We ran r2SCAN on AlB₂Ir₄RhSc₂ [No. 10] and found that its net magnetic moment μ is 0.00 Bohr magnetons per atom.
When Tl3YI6 [R3] is calculated with r2SCAN+rVV10, the ρ is 5.42 g/cc, the energy relative to competing phases is 52 meV atom⁻¹ and the cohesive energy per atom is 3.06 eV/atom.
We ran PBE on rocksalt SSc [No. 225] (treated as non-magnetic) and found that its ρ is 3.60 g/cc, its cohesive energy per atom is 5.48 eV/atom and its N(EF) is 0.54 per eV per atom. In experiments on SSc (Fm-3m), the density is 3.66 g/cm³ (x-ray).
We ran r2SCAN+rVV10 on RbCrI₃ (rubidium chromium iodide) [No. 14] and found that its ρ is 4.68 g/cc, its energy relative to competing phases is -8 meV atom⁻¹ and its cohesive energy per atom is 2.84 eV/atom.
When Cl₄OU [No. 87] is calculated with r2SCAN+rVV10, the formation energy from the elements is -2.11 eV/atom.
We ran r2SCAN on Ca2CoRu3B4 [P-4m2] and found that its V/N is 14.8 Å^3/atom.
We ran r2SCAN+rVV10 on stibiocolumbite (NbO₄Sb) and found that its V/N is 13.4 Å^3/atom. Experimentally, it has a volume of 13.47 Å³/atom (diffraction).
When intermetallic NaAu₃ [No. 156] is calculated with r2SCAN, the bulk modulus B is 83 GPa.
We ran r2SCANh on CsLu₃O₅ (cesium lutetium oxide) [No. 62] and found that its net magnetic moment μ is 0.00 Bohr magnetons per atom.
When LiAuBr₄ (lithium gold bromide) [No. 15] is calculated with HSE06+D3, the calculated direct gap Eg^dir is 2.10 eV, the calculated electronic band gap Eg with SOC included is 1.87 eV, the ρ is 5.48 g/cc and the energy relative to competing phases is -31 meV atom⁻¹.
We ran r2SCAN on ClEu₄N₃ [No. 166] and found that its calculated band-gap energy is 0.00 eV.
When L12 PbPt₃ is calculated with r2SCAN, the ρ is 19.19 g/cc, the cohesive energy per atom is 5.08 eV/atom and the N(EF) is 0.291 per eV per atom.
We ran r2SCAN+U fit to orders, Monte Carlo on double perovskite Ba₂CoMoO₆ (transition: Néel) and found that its Néel point from a spin-model fit to magnetic orders is 26 K.
We ran HSE06 on Cl₂HgOPb [No. 51] and found that its formation energy from the elements is -0.84 eV/atom.
We ran r2SCAN on Mg₂PdPtTe₂ (magnesium palladium platinum telluride) [No. 115] and found that its V/N is 21.4 Å^3/atom.
We ran PBEsol+U+V on Co2SiO4 [Fd-3m] (element: Co) and found that its mean U_LR is 7.39 eV, its average intersite interaction V with the ligands from linear-response theory is 0.78 eV and its d-orbital contribution to the valence band maximum from PBEsol+U+V is 13 %.
We ran PBE on intermetallic NbGa₄ [No. 63] and found that its ρ is 7.37 g/cc, its energy relative to competing phases is 115 meV atom⁻¹, its cohesive energy per atom is 3.62 eV/atom and its N(EF) is 0.53 per eV per atom.
When NaBaAs [P-62m] is calculated with r2SCAN+rVV10, the ρ is 4.37 g/cc, the energy relative to competing phases is -77 meV atom⁻¹ and the cohesive energy per atom is 3.22 eV/atom.
We ran r2SCAN on La4Y2OsPb2 [Immm] and found that its formation energy from the elements is -0.45 eV/atom.
When K₄Fe₃F₁₂ (potassium iron fluoride) [No. 166] is calculated with HSE06, the calculated band-gap energy is 2.26 eV.
We ran r2SCAN on AgBaF₄ (silver barium fluoride) [No. 140] and found that its net magnetic moment μ is 0.00 Bohr magnetons per atom.
When Nb₄Co₈Ga₃Si (niobium cobalt gallium silicide) [No. 221] is calculated with r2SCAN, the ρ is 8.70 g/cc, the energy relative to competing phases is 15 meV atom⁻¹, the cohesive energy per atom is 5.17 eV/atom and the N(EF) is 0.12 per eV per atom.
When CN₂Sr [No. 140] is calculated with HSEsol, the V/N is 13.5 Å^3/atom. When CN2Sr (R-3m) is measured, the volume is 17.12 Å³/atom (293 K, diffraction).
When ScVCl₆ (scandium vanadium chloride) [No. 15] is calculated with r2SCAN+U+rVV10 (remark: the magnetic order is undecided), the maximum local magnetic moment is 1.75 Bohr magnetons, the μ0M is 0.00 T and the ferromagnetic stabilization energy relative to the lowest competing magnetic order is 0.0 meV per magnetic atom.
When Th₂UO₆ (thorium uranium oxide) [No. 71] is calculated with r2SCAN, the formation energy from the elements is -4.01 eV/atom.
We ran r2SCAN+rVV10 on Rb₂Mo₃As₃ (rubidium molybdenum arsenide) [No. 187] and found that its ρ is 5.47 g/cc, its energy relative to competing phases is -13 meV atom⁻¹, its cohesive energy per atom is 4.02 eV/atom and its N(EF) is 0.34 per eV per atom.
When LaNb₂VO₆ (lanthanum niobium vanadium oxide) [No. 38] is calculated with G0W0 with the Wannier-Mott model (from r2SCAN), the energy of the lowest-lying direct excitonic state at the G₀W₀+BSE level is 1.63 eV.
When intermetallic MgNi₂Bi₄ [No. 69] is calculated with r2SCAN+rVV10, the ρ is 9.50 g/cc, the energy relative to competing phases is 12 meV atom⁻¹, the cohesive energy per atom is 3.22 eV/atom and the N(EF) is 0.51 per eV per atom.
When CaGa₂S₄ (calcium gallium sulfide) [No. 82] is calculated with r2SCAN+rVV10, the net magnetic moment μ is 0.00 Bohr magnetons per atom.
We ran HSE06 on KNa(BF4)2 [R-3] and found that its formation energy from the elements is -3.13 eV/atom.
We ran r2SCAN+D4 on Si(CN)Cl3 [R3m] and found that its ρ is 1.66 g/cc and its energy relative to competing phases is 340 meV atom⁻¹.
When KBaP (potassium barium phosphide) [No. 216] is calculated with HSE06, the calculated band-gap energy is 1.76 eV.